NiPtCoRu (Pmmm, no. 47), keeping the FeCoPtNi lattice
functional: GGA-PBEsol
magnetic moment per atom: 0.50 μB per atom

Mn4Pb4PAs3 (Pmm2, no. 25)
functional: GGA-PBEsol
magnetic moment per atom: 0.00 μB per atom

FePtNi2 (P-6m2), -2.4% uniaxial strain along [1-100]
functional: AM05
magnetic moment per atom: 1.05 μB per atom

VTiO4 (Cmmm, no. 65), +3% (001) biaxial strain
functional: LDA
magnetic moment per atom: 0.16 μB per atom

Fe3YBa2O8 (P4/mmm, no. 123)
functional: PBE+U
magnetic moment per atom: 0.00 μB per atom

FeSrNC2 (P4/mmm, no. 123)
functional: GGA-PBE
magnetic moment per atom: 0.17 μB per atom

MoCoGe (P-62m)
functional: GGA-PBE
magnetic moment per atom: 0.45 μB per atom

VSSe (P-6m2, no. 187), +2% (0001) biaxial strain, out-of-plane dimension fixed
functional: LDA (VWN)
magnetic moment per atom: 0.15 μB per atom

CoFe5Si5 (C2/m, no. 12)
functional: GGA-PBE
magnetic moment per atom: 0.51 μB per atom

FeBiSbTe4, sheet
functional: GGA-PBE
magnetic moment per atom: 0.56 μB per atom

Nd2AlGaO6 (R-3), +3% biaxial strain in the (0001) plane, other dimensions held
functional: PW91
magnetic moment per atom: 0.60 μB per atom

Al2NiCr3C (Fd-3m, no. 227)
functional: GGA-PBE
magnetic moment per atom: 0.49 μB per atom

VCl3, ultrathin sheet, -1.2% in-plane biaxial strain
functional: GGA-PBE
magnetic moment per atom: 0.50 μB per atom

Mn2NaSi3O9 (P-1, no. 2)
functional: r²SCAN
magnetic moment per atom: 0.60 μB per atom

VReS3Se (P3m1)
functional: rev-vdW-DF2
magnetic moment per atom: 0.13 μB per atom

FeMn3La4Si4 (Pmm2, no. 25), -1.5% (001) biaxial strain
functional: LAK
magnetic moment per atom: 0.75 μB per atom

C14 Mn2Ta
functional: GGA-PBE
remark: doubtful
magnetic moment per atom: 0.17 μB per atom

CoY2SrO5 (Immm, no. 71), -1.2% (001) biaxial strain
functional: GGA-PBEsol
remark: doubtful: the k-mesh, or the interpolation on it, may be too coarse
magnetic moment per atom: 0.24 μB per atom

Ca2CrReO6 (Fm-3m)
functional: GGA-PBE
remark: doubtful
magnetic moment per atom: 0.10 μB per atom

beta-FeSO4, uniaxially strained by +2% along [001]
functional: GGA-PBEsol
magnetic moment per atom: 0.67 μB per atom

IrCo3 (P-6m2), +2% biaxial strain in the (0001) plane, other dimensions held
functional: GGA-PBE
magnetic moment per atom: 1.32 μB per atom

TaVSe5 (P2/m)
functional: AM05
magnetic moment per atom: 0.08 μB per atom

SbFeO2F2 (C2/c), at 8 GPa
functional: LDA
magnetic moment per atom: 0.00 μB per atom

pyrochlore Mn2Y2O7, +1.5% (001) biaxial strain
functional: GGA-PBEsol
magnetic moment per atom: 0.55 μB per atom
observed: unstrained Mn2Y2O7 (Fd-3m): saturation moment per atom 0.4818 μB (powder, 5 K, magnetization versus field)